In4SeS3 (P1), under biaxial strain of -1.5% in the (001) plane; PBE+D3(BJ); volume per atom 23 Å³ per atom
Zn5S2Se2Te (I-4m2), +2% uniaxial strain along [001]; DFT-PBEsol; volume per atom 22 Å³ per atom
NaBiS2 (I41/amd), +2% biaxial strain in the (001) plane; PET-OMat-S (machine-learned potential); volume per atom 25 Å³ per atom
titanium tantalum niobium silicide Ti2TaNbSi8 (Cm), [001] axis strained uniaxially by +0.5%; PET-MAD-S 1.6 (machine-learned potential); volume per atom 14 Å³ per atom
beta-gallium oxide (C2/m); PBEsol+D3(BJ); volume per atom 11 Å³ per atom [measured: volume = 10.44 Å³/atom (273 K, diffraction)]
barium silver sulfide BaAg2S2 (P-3m1); DFT (LDA); volume per atom 22 Å³ per atom [measured: volume = 23.97 Å³/atom (diffraction)]
molybdenum mononitride (P63/mmc), [0001] axis strained uniaxially by -3%; PET-OMAD-S (machine-learned potential); volume per atom 10 Å³ per atom [measured: unstrained MoN (P63mc): volume = 10.01 Å³/atom (diffraction)]
Hg4Se3S (P-43m); PBE+D3(BJ)+U; volume per atom 29 Å³ per atom
HfGe2SiO8 (P3); SevenNet-l3i5 (machine-learned potential); volume per atom 20 Å³ per atom
15R-silicon carbide, under biaxial strain of -0.75% in the (0001) plane; Tersoff (force field); volume per atom 10 Å³ per atom [measured: unstrained SiC (P3m1): volume = 10.34 Å³/atom (diffraction)]
HgZn4S3Se2 (R3m); DFT-PBEsol; volume per atom 22 Å³ per atom
Ta-Nb-Co compound TaNbCo6 (P-6m2), [0001] axis strained uniaxially by -1.2%; PET-OMat-S (machine-learned potential); volume per atom 12 Å³ per atom
Hg5Se2Te3 (Cm); Stillinger-Weber (force field); volume per atom 31 Å³ per atom
K2AgVS4 (Fddd); DFT-PBE; volume per atom 28 Å³ per atom [measured: volume = 26.18 Å³/atom (diffraction)]
Sr-Pd-Ni-Bi compound Sr2Pd2NiBi4 (I4/mmm); DFT-PBE; volume per atom 27 Å³ per atom
Bi5Sb3Te12 (Pm); PET-OMAD-S (machine-learned potential); volume per atom 33 Å³ per atom
yttrium platinum aluminum phosphide YPt2AlP (P4/nmm); SevenNet-0 (machine-learned potential); volume per atom 19 Å³ per atom
CuAu-ordered Ga2AsSb; CHGNet 0.3.0+D3(BJ) (machine-learned potential); volume per atom 25 Å³ per atom
wurtzite indium antimonide; DFT-r2SCAN; volume per atom 35 Å³ per atom [measured: InSb (F-43m): volume = 33.85 Å³/atom (diffraction)]
barium hafnium lead oxide Ba2HfPbO6 (P4/mmm), external pressure of 8 GPa; PW91; volume per atom 15 Å³ per atom
Ti4VCN4 (Immm), -1% biaxial strain in the (001) plane; PET-OMAD-S (machine-learned potential); volume per atom 9 Å³ per atom
SnGeBi2Te5 (R3m); optB88-vdW; volume per atom 35 Å³ per atom
manganese antimonide Mn3Sb (Pm-3m); SevenNet-l3i5 (machine-learned potential); volume per atom 14 Å³ per atom
Mg2TiGeO6 (R3), -0.8% biaxial strain in the (10-10) plane; rigid-ion Morse (force field); volume per atom 10 Å³ per atom
B2 TiPd (Pm-3m); SevenNet-0 (machine-learned potential); volume per atom 16 Å³ per atom [measured: volume = 16.08 Å³/atom (diffraction)]
tin monoxide (Cmce); rVV10; volume per atom 19 Å³ per atom [measured: SnO (P4/nmm): volume = 17.46 Å³/atom (diffraction)]
scandium manganese tin silicide ScMn6Sn3Si3 (P-6m2), under biaxial strain of +2.4% in the (0001) plane; DFT-PBEsol; volume per atom 15 Å³ per atom
aluminum gallium oxide AlGa3O6 (R3), under biaxial strain of -1.5% in the (0001) plane; DFT (LDA); volume per atom 9 Å³ per atom
SnGe2Si3N8 (Pm), under biaxial strain of +3.6% in the (001) plane; PET-OMAD-S (machine-learned potential); volume per atom 12 Å³ per atom
CuInTe2 (I-42d), +0.75% biaxial strain in the (110) plane; PET-MAD-S 1.6 (machine-learned potential); volume per atom 31 Å³ per atom [measured: unstrained CuInTe2 (I-42d): volume = 29.33 Å³/atom (diffraction)]
cesium hafnium zirconium bromide Cs2HfZrBr6 (P-3m1); DFT-PBEsol; volume per atom 31 Å³ per atom
Ca-Pt-Cd compound CaPt2Cd (Fm-3m); PET-OMat-S (machine-learned potential); volume per atom 19 Å³ per atom